Within GGA-PBE, orthorhombic ordered Si$_{0.5}$Ge$_{0.5}$ (#51) (-2.4% biaxial strain parallel to (100)) is found to have a volume of 21.3 Å³ per atom. Within WC, Cd2Zn3S5 (R3m) (-3% biaxial strain in the (11-20) plane) is found to have an electron effective mass m* of 0.16 m₀. Within PET-OMat-S (machine-learned potential), monoclinic ordered Hf$_{0.5}$Ti$_{0.5}$MoSi$_{2}$ (#6) (remark: without LO-TO splitting) is found to have a maximum zone-center phonon frequency (no LO-TO splitting) of 432 cm^-1. monoclinic ordered Ge$_{1.5}$Si$_{1.5}$N$_{4}$ (#6) (+1% uniaxial deformation along [001], cell otherwise fixed) was studied in MACE-MPA-0 (machine-learned potential), where its strain energy E$_{s}$ equals 1.192 meV/atom and its σ (uniaxial, tension positive) equals 3.267 GPa. Within GGA-PBEsol, orthorhombic LaBa$_{2}$Cu$_{3}$O$_{7}$ (#47) is found to have a calculated bandgap of 0.00 eV. A freestanding sheet of ordered W$_{0.5}$Mo$_{0.5}$O$_{3}$ (under an in-plane biaxial strain of +4.5%) was studied in GGA-PBE, where its average nearest-neighbour interatomic distance equals 1.784 angstrom, its separation of the outermost nuclei along the surface normal equals 6.098 angstrom and its smallest first-neighbour distance of oxygen equals 1.673 angstrom. Within GGA-PBE, tetragonal TiSiO$_{4}$ (#109) (under 4.5 GPa pressure) is found to have a calculated bandgap of 1.57 eV. Within r²SCAN, tetragonal Ba$_{3}$ZrHf$_{2}$O$_{9}$ (#123) (+1% biaxial strain parallel to (001)) is found to have an electron effective mass m* of 0.55 m₀. Na2TaNbO6 (R3) was studied in SevenNet-0 (machine-learned potential), where its Voigt–Reuss–Hill shear modulus equals 51.33 GPa, its Hill-averaged Young's modulus equals 133.4 GPa, its single-crystal elastic constant C11 equals 199.1 GPa, its single-crystal elastic constant C12 equals 70.33 GPa, its single-crystal elastic constant C13 equals 69.13 GPa and its single-crystal elastic constant C33 equals 184.4 GPa. hexagonal MgCd$_{2}$Te$_{3}$ (#186) was studied in AM05, where its single-crystal elastic constant C33 equals 58.56 GPa, its single-crystal elastic constant C44 equals 9.93 GPa, its Hill-averaged Poisson ratio equals 0.347, its longitudinal sound velocity v$_{l}$ (polycrystalline) equals 3.212 km s⁻¹, its isotropic aggregate V$_{S}$ equals 1.555 km s⁻¹ and its Debye temperature Θ$_{D}$ from the average sound velocity equals 159.2 K. Nb2TiVO8 (C2/m) was studied in GGA-PBE, where its magnetic moment equals 0.22 μB per atom. A freestanding sheet of TiCrCl$_{6}$ was studied in PBE+D2, where its magnetic moment equals 0.50 μB per atom. Within DFT-LDA, Zn2Cl3Br (P3m1) is found to have a bulk modulus K of 35 GPa. Within PET-MAD-S 1.6 (machine-learned potential), rock-salt ScBi (+1% axial strain in the [111] direction) is found to have a lowest Γ-point phonon frequency excluding acoustic modes (imaginary reported as negative) of 178.3 cm^-1. Within DFT-LDA, B2 NiAl (#221) is found to have a bulk modulus K of 181 GPa. Experimentally, NiAl (Pm-3m) has a bulk modulus of 158 GPa. cubic ScN (#225) (with the lattice vectors of InN) was studied in r²SCAN, where its calculated bandgap equals 0.49 eV. As measured, unstrained ScN (rock salt, Fm-3m) has a band gap of 1.2 eV (ARPES).